DFT results

C16H11ClO (space group P1), +1% biaxial strain in the (001) plane by r2SCAN+D3(BJ) → volume 10.0 Å³/atom [lab value: unstrained C16H11ClO (P1): volume 10.22 Å³/atom (100 K, diffraction)]
MgLi2TiS4 (space group I-42m) by DD-r2SCANH → theoretical smallest direct gap 4.161 eV
TiNb5C3 (space group R3) by DFT (r2SCAN) → density of states within about 0.2 eV of the Fermi level 0.557 states/eV per atom
CoPtCu3Al3 (space group P4mm), on the lattice of CoPtNi3Al3 by DFT (r2SCAN) → mean distance to the nearest neighbour 2.461 Å, mean distance from the Cu site to its first shell of neighbours 2.646 Å